{"compound": "ZrSn3S8", "system": "sheet", "method": "r²SCAN", "E_vac − E_VBM [eV]": 6.97}
{"compound": "GaAlAsP", "space_group": "Cm", "system": "+1.5% uniaxial strain along [100]", "method": "HSE06@PBE", "calculated min. direct gap [eV]": 2.255}
{"compound": "ordered CuIn₀.₅Al₀.₅S₂", "space_group": "P3̄m1, no. 164", "method": "HSE", "calculated bandgap energy [eV]": 2.24}
{"compound": "In2O3", "space_group": "Pbcn", "system": "+1% biaxial strain in the (001) plane", "observed": "unstrained In2O3 (R-3c): volume = 12.61 Å³/atom (diffraction)", "method": "r²SCAN", "atomic volume [A^3/atom]": 12.6}
{"compound": "ordered Ta₀.₄Nb₀.₆As", "space_group": "C2/m, no. 12", "method": "DFT-LDA", "D(E) averaged from about 0.2 eV below to about 0.2 eV above E_F [states/eV per atom]": 0.620}
{"compound": "NbO₈RuW₂", "space_group": "Cmmm, no. 65", "method": "GGA-PBEsol", "remark": "doubtful", "D(E) averaged from about 0.4 eV below to about 0.4 eV above E_F [states/eV per atom]": 0.314}
{"compound": "Hf₃S₄Se₂", "system": "free-standing 2D crystal, +1% uniaxial strain in its plane, at right angles to a shortest lattice vector", "method": "DFT-LDA", "conduction band minimum below the vacuum level [eV]": 5.32}
{"compound": "BiSbSe₃", "system": "free-standing 2D crystal, +1.5% biaxial strain in its plane", "method": "PBE0@PBE", "calculated min. direct gap [eV]": 2.002}
{"compound": "CeTi2Ga2Sb", "space_group": "P4mm", "system": "at 0.5 GPa", "method": "GGA-PBE", "DOS spin polarization near E_F [%]": 44.98, "largest atomic spin magnetic moment [μB]": 0.720}
{"compound": "CaO₅Sn₂", "space_group": "Cmcm, no. 63", "method": "DFT-LDA", "atomic volume [A^3/atom]": 14.0}
{"compound": "ordered W₀.₂₅Mo₀.₇₅S₂", "space_group": "Cm, no. 8", "method": "PBE+D3(BJ)", "calculated bandgap energy [eV]": 0.80}
{"compound": "LaLuO₈Ta₂", "space_group": "C2, no. 5", "method": "MACE-MPA-0+D3(BJ) (machine-learned potential)", "bulk modulus K [GPa]": 154}
{"compound": "HfO₆Zr₂", "space_group": "C2, no. 5", "method": "AM05", "remark": "doubtful", "hole effective mass m_h* harmonically averaged over directions [m0]": 2.143}
{"compound": "Ga₃N₆Sc₂Y", "space_group": "Cm, no. 8", "method": "MACE-MPA-0 (machine-learned potential)", "remark": "without LO-TO splitting", "highest-frequency Γ mode without LO–TO splitting [cm⁻¹]": 616}
{"compound": "ordered Hf₀.₅Ti₀.₅S₂", "space_group": "P3̄m1, no. 164", "system": "+2% biaxial strain in the (0001) plane", "method": "PBE+D3(BJ)", "calculated min. direct gap [eV]": 0.235}
{"compound": "ordered In₀.₇₅Ga₀.₂₅Sb", "space_group": "P4̄3m, no. 215", "method": "GGA-PBEsol", "ΔE_f [eV atom⁻¹]": -0.07}